According to r2SCAN, NaCl-type CsBr (-1.5% biaxial strain parallel to (001)) has a cell volume per atom of 48 Å3/atom.
According to r2SCAN, Cu [Fm-3m] has a cell volume per atom of 11 Å3/atom. When it is measured, the volume is 11.81 Å³/atom (diffraction).
According to PET-MAD-S 1.6 (machine-learned potential), CsInBrF2 [Imm2, orthorhombic] has a cell volume per atom of 27 Å3/atom.
According to MACE-MPA-0 (machine-learned potential), InScO3 [R-3c, rhombohedral] has a cell volume per atom of 13 Å3/atom.
At the LDA level, α-Sn (at 0.5 GPa) shows a cell volume per atom of 34 Å3/atom. Experiment gives Sn (Fd-3m) at ambient pressure a volume of 34.19 Å³/atom (diffraction).
According to MACE-MPA-0 (machine-learned potential), AuCuSn2 [Pnnm, orthorhombic] (uniaxial strain ∥ [010]: -2%) has a cell volume per atom of 22 Å3/atom.
According to EAM (force field), alpha-Zr [P63/mmc, hexagonal] (uniaxial strain ∥ [11-20]: +1%) has a cell volume per atom of 23 Å3/atom. When unstrained Zr (P63/mmc) is measured, the volume is 23.28 Å³/atom (diffraction).
According to PBE, AuIn8Sb [C222] has a cell volume per atom of 28 Å3/atom.